Simulation summary

crystal; symmetry; experiment; functional; remark; result
NbRuP; Pnma; -; r²SCAN; -; "density 8.84 g/cm³; cohesive energy 6.30 eV/atom; states at Fermi level 0.224 per eV per atom"
MgIn2Te4; I-42m; -; an optimally tuned hybrid with spin-orbit coupling; -; calculated band gap 1.55 eV
NaTl6; P-6m2; -; r²SCAN; -; "highest vibration at Γ, without the longitudinal shift 113 cm⁻¹; lowest optical vibration 13 cm⁻¹; frequency of Na in step with its own copies 84 cm⁻¹"
BaWO2F4; Cm; -; HSE06; -; calculated band gap 5.70 eV
AgAu(SeO4)2; P1; -; r2SCAN+rVV10; -; volume 14.2 Å³/atom
ScCoP; Pnma; -; r²SCAN; -; root-mean-square Fermi velocity 2.18 10⁵ m/s
RbYH4; R-3m; -; r²SCAN; -; volume 16.8 Å³/atom
Zr2TiS4; C2/m; -; PBEsol; the magnetic order is undecided; "largest atomic moment 0.33 μB; magnetisation 0.05 T; size of the spin polarisation at Fermi level 34 %; lead of parallel spins over the best other order 1 meV per magnetic atom"
Rb2(N3)Br; R-3m; -; r²SCAN; -; magnetic moment 0.00 μB/atom
KCaIrH6; F-43m; -; r²SCAN; without LO-TO splitting; highest zone-center phonon 2052 cm-1
δ-TaN; Fm-3m; -; r2SCAN+rVV10; -; magnetic moment 0.00 μB/atom
rhombohedral AgBiSe2; R-3m; -; r2SCAN+rVV10; -; "lowest optical vibration 66 cm⁻¹; highest vibration at Γ, with the longitudinal shift 163 cm⁻¹; frequency of Ag in step with its own copies 69 cm⁻¹"
Li2WO4; Pnma; Li2WO4 (R-3): refractive index = 1.658 (powder, at 589 nm, in the basal plane, grain immersion); r2SCAN, of the electrons alone, at long wavelengths; -; "refractive index 1.736; birefringence 0.072"
RaIr2Si2; I4/mmm; -; PBEsol; -; magnetic moment 0.00 μB/atom
Na2Ba2UO2S4; P-1; -; HSE06; -; calculated band gap 2.55 eV
Cs3AgO2; P42/mnm; -; r²SCAN; -; calculated least direct gap 2.34 eV